Calculated properties

HSEsol gives copper(II) oxide [Cccm] a volume of 9.5 Å³ per atom. As measured, CuO (C2/c) has a volume of 10.13 Å³/atom (diffraction).
r2SCAN+rVV10 predicts that FeRuP<sub>3</sub> [C2/m] has a formation energy of -0.49 eV per atom.